Calculated properties

## beta-As2Te3, -1.6% biaxial strain in the (0001) plane
LDA results
remark: without LO-TO splitting
maximum zone-center phonon frequency (no LO-TO splitting): 206 1/cm
observed: unstrained As2Te3 (R-3m): highest zone-centre phonon 198.3 cm⁻¹ (powder, 295 K, Raman scattering)

## K2RhO2F [P-3m1]
HSE06 results
average volume per atom: 14 Å³/atom

## Ti2W3C2N3 [P-6m2]
HSE06 results
electronic density of states near the Fermi level (within about 0.2 eV): 0.371 states/eV per atom

## PbB2GeO6 [R-3]
PBEsol results
electron effective mass m*: 0.57 m0

## Fr2Li2Hg2Te3Se [C2]
PBEsol results
harmonic average of the effective mass of holes over crystal directions: 0.300 m0
Hill shear modulus: 12.29 GPa
Young's modulus (Voigt–Reuss–Hill average): 30.99 GPa
largest normal-mode wavenumber at the simulation cell's Brillouin-zone center: 279.8 1/cm
alloy formation enthalpy from the I-4m2 parent compounds FrLiHgSe2 and FrLiHgTe2: 5.744 meV atom⁻¹
Poisson's ratio from the Hill-averaged bulk and shear moduli: 0.261

## MgHfZrAg [P4mm]
r2SCAN results
formation energy: -0.1 eV per atom

## VMnGa2 [F-43m]
LDA results
electronic density of states near the Fermi level (within about 0.2 eV): 0.158 states/eV per atom
avg. Fermi velocity vF: 2.222 10⁵ m/s

## MgTaIr2 [P4/mmm]
mBEEF results
electronic density of states near the Fermi level (within about 0.2 eV): 0.505 states/eV per atom
avg. Fermi velocity vF: 6.298 10⁵ m/s

## Ta5MoCN5 [P3m1]
PBEsol results
lowest zone-centre optic mode frequency (negative when imaginary): 69.05 1/cm
ab-plane electron-phonon resistivity at 300 K: 26.95 μΩ·cm
c-axis resistivity due to electron-phonon scattering at 300 K: 3866 μΩ·cm
electron-phonon interaction constant lambda: 0.320
electronic mean free path ℓ at 300 K: 6.392 nm

## CsCaP [P4/nmm]
PBEsol results
bulk modulus B0: 24 GPa

## GaAl3N4 [P-43m], +0.75% biaxial strain in the (001) plane
vdW-DF2 results
strain energy: 1.024 meV atom⁻¹
average of the two in-plane principal stresses (tension taken as positive): 2.006 GPa

## Cd2SnSeS3 [Cm]
TASK results
electron effective mass m*: 0.34 m0

## NaSbTe2 [P4mm]
r2SCAN results
formation energy: -0.5 eV per atom

## YAuTe2 [R-3m]
mBJ results
remark: doubtful
electron effective mass m*: 0.33 m0

## LiRbKSb [F-43m]
PBEsol results
crystal density: 2.942 g cm⁻³
average distance from each atom to its closest neighbor: 3.594 angstrom
cell parameter a: 8.300 angstrom
Li-site bond length averaged over the 8 nearest neighbours: 3.594 angstrom

## Rb3LaCl6 [R-3]
optPBE-vdW results
computed minimum direct band gap: 4.649 eV